Task: estimate the PBEsol result for neutral Ir on the Ge site (site 3 of 3) in Ge₇Ir₅ (space group I4mm, #107) (36-atom cell).
Answer: density of states within about 0.4 eV of the Fermi level 0.403 states/eV per atom

Q: What does LDA give for Al substituting for Zn in Sr2RuZnO6 (space group C2/m) (1 in 4)?
A: The density of states within about 0.4 eV of the Fermi level is 0.432 states/eV per atom, the spin polarisation near the Fermi level is 32.77 %, the net spin moment of the cell is 8.05 μB and the largest spin moment on one atom is 1.179 μB.

Task: estimate the PBEsol result for a neutral vacant Pd site (site 2 of 3) in CuGe₃Pd₄Sr₂ (space group P4̄m2, #115) (30-atom cell, from the pure elements) (remark: doubtful: it relaxed to a cell whose proportions differ from the given one's by over 8%).
Answer: formation energy 1.54 eV

Task: estimate the HSE06 result for Sr substituting for Ba (7-fold site) in orthorhombic Ba2SiO4 (space group Pnma) (1 in 8).
Answer: calculated widest gap near the Fermi level 6.458 eV and calculated gap between filled and empty levels 6.458 eV

Task: estimate the r2SCAN+rVV10 result for Nb-site Mn (site 1 of 2) in Nb₃Ni₅Sb₅ (space group C2, #5) (1 in 6).
Answer: substitution energy 1.28 eV

Task: estimate the HSE06 result for lanthanum scandate (space group P6̄m2, #187).
Answer: electron effective mass 0.51 electron masses

Task: estimate the r2SCAN+D3(BJ) result for a neutral Ti-on-Pd antisite (site 1 of 4) in Mg2TiPd9 (space group P4/mmm) (48-atom cell).
Answer: density of states within about 0.4 eV of the Fermi level 0.680 states/eV per atom

Task: estimate the HSE06 result for the (110) surface plane of Ag₂GeS₂Se (space group Cmc2₁, #36) (6.0 Å film).
Answer: calculated smallest direct gap 2.810 eV

Q: What does HSE06 give for the (100) surface plane of PdSb₂Zr (space group P4/nmm, #129) (8.5 Å film)?
A: The work function is 4.46 eV.

Task: estimate the HSE06 result for MgTe₇Zn₆ (space group R3m, #160).
Answer: calculated widest gap near the Fermi level 2.257 eV and calculated gap between filled and empty levels 2.257 eV

Task: estimate the r2SCAN result for AgBiNi₃Pd₃ (space group Amm2, #38).
Answer: magnetic moment 0.19 μB per atom

Task: estimate the PBEsol result for AuBa₂N (space group R3̄m, #166).
Answer: formation energy -0.56 eV per atom

Q: What does r2SCAN+SOC give for a neutral interstitial H atom in Pt₁₂W (space group Im3̄, #204) (26-atom cell)?
A: The density of states within about 0.4 eV of the Fermi level is 0.922 states/eV per atom.

Q: What does r2SCAN+rVV10 give for C-site P in CIn₂La₆O (space group Fm3̄m, #225) (1 in 4)?
A: The density of states within about 0.4 eV of the Fermi level is 0.514 states/eV per atom.

Task: estimate the r2SCAN+SOC result for the (001) surface of TiBi4 (space group C2/c) (6.8 Å film) (remark: doubtful: the cells may differ in a second way, such as a distortion that only some of them made, so their differences needn't come from the stated change).
Answer: work function 4.17 eV

Q: What does r2SCAN give for V4Mn7NiGa4 (space group P-43m) (remark: doubtful)?
A: The formation energy is -0.31 eV per atom.

Task: estimate the OFR2 result for the (001) surface plane of AlMg₅Pt₆ (space group Immm, #71) (12.4 Å film) (remark: doubtful: it includes the strain energy of another functional's geometry).
Answer: surface energy 1.57 J/m²

Q: What does HSE06 give for the (010) surface plane of LaN₂ (space group C2/c, #15) (6.1 Å film)?
A: The work function is 2.37 eV.

Task: estimate the GAM result for Ta substituting for Hf (next to 5 Hf, 4 Rh and 4 Zr) in Hf3ZrRh2 (space group P4mm) (1 in 12) (remark: doubtful: it includes the strain energy of another functional's geometry).
Answer: substitution energy 0.42 eV

Q: What does r2SCAN give for CdO₂Sn (space group P2₁/m, #11)?
A: The shortest distance between two atoms is 2.043 Å.

Q: What does r2SCAN give for Hf-site Na in hafnium germanate (space group C2/c, #15) (1 in 4)?
A: The lattice constant a is 6.753 Å, the lattice constant b is 10.51 Å, the lattice constant c is 4.800 Å, the mean distance from the doped site to its 8 nearest neighbours is 2.442 Å and the change in volume per atom is 2.479 %.

Task: estimate the PBEsol result for the (112̄0) surface plane of ordered GeS₀.₅Te₀.₅ (space group R3m, #160) (6.0 Å film).
Answer: ionization energy 4.75 eV

Q: What does HSE06 give for CsIO₄ (space group I4₁/amd, #141)?
A: The volume is 23.1 Å³ per atom.
In experiments on CsIO4 (Pnma), the volume is 21.20 Å³/atom (diffraction).

Q: What does r2SCAN give for Zr-site Hf (5-fold site) in N₃Zr₄ (space group P1̄, #2) (1 in 16)?
A: The substitution energy is 0.08 eV.